Computed values

Q: What does GGA-PBEsol give for wurtzite AlP?
A: The density is 2.351 g/cm^3, the avg. NN distance rNN is 2.367 angstrom, the lattice constant a is 3.862 angstrom, the c-axis lattice parameter is 6.339 angstrom and the mean distance between the phosphorus site and the 4 closest atoms is 2.369 angstrom.
In experiments on AlP (zincblende, F-43m), the density is 2.42 g/cm³ (298 K).

Task: estimate the GGA-PBE result for α-PbO2-type SnO2.
Answer: density 6.763 g/cm^3, avg. NN distance rNN 2.064 angstrom, lattice constant a 4.789 angstrom, length of lattice vector b 5.825 angstrom, c-axis lattice parameter 5.306 angstrom and mean distance between the tin site and the 7 closest atoms 2.265 angstrom
As measured, it has a = 4.714, b = 5.727, c = 5.214 Å (powder, X-ray diffraction, on the paper's own axes). As measured, SnO2 (tetragonal, hexagonal or orthorhombic) has a density of 6.95 g/cm³.